Simulation summary

Formula & Space group & Case & Functional & Remark & Calculated band gap [eV] & experiment \\
\hline
ordered Sc$_{0.5}$Ga$_{0.5}$N & R$\bar{3}$m, #166 & biaxially strained by +0.5% in the (0001) plane & PW91 & - & 1.48 & - \\
Nb$_{2}$AlC MAX phase & P6$_{3}$/mmc, #194 & -3% biaxial strain in (11$\bar{2}$0), no Poisson relaxation & GGA-PBE & - & 0.00 & unstrained Nb2AlC (MAX phase, P63/mmc): band gap = 0 eV (a metal, no gap) \\
ordered Sn$_{0.75}$Si$_{0.25}$O$_{2}$ & R$\bar{3}$, #148 & biaxially strained by -3% in the (10$\bar{1}$0) plane & HSE06@PBE & - & 2.99 & - \\
Se & P3121 & -1.5% biaxial strain in the (0001) plane & LDA & - & 0.23 & unstrained Se (P3121): band gap = 1.85 eV (300 K) \\
orthorhombic perovskite barium metaplumbate & - & Imma symmetry before relaxation & LDA & - & 0.25 & - \\
hafnium oxide & P4$_{2}$/nmc, #137 & - & LDA & - & 4.49 & HfO2 (phase not stated): band gap = 5.6 eV \\
ZnBi2O6 & P42/mnm & - & HSE & doubtful: the step to a band edge, which was taken from another method's bands, may not hold here & 0.00 & band gap = 1.8 eV (approximate, n-type conducting) \\
ScBN$_{2}$ & P3m1, #156 & at the lattice parameters of AlBN$_{2}$ & GW (G0W0 from PBE) & - & 2.47 & - \\
ordered Nb$_{0.5}$Ta$_{0.5}$N & P$\bar{6}$m2, #187 & at the lattice parameters of NbVN$_{2}$ & r²SCAN & - & 0.00 & - \\
bismuth telluride & R$\bar{3}$m, #166 & - & GW (G0W0 from PBEsol) & - & 0.45 & band gap = 0.15 eV (rhombohedral tetradymite, spectroscopy) \\
ordered ZnS$_{0.5}$Se$_{0.5}$ & P$\bar{4}$m2, #115 & +2.4% biaxial strain in (110), no Poisson relaxation & GW (G0W0 from PBEsol) & - & 2.10 & - \\
yttrium orthoaluminate & Imma, #74 & - & HSE06@PBE & - & 6.30 & - \\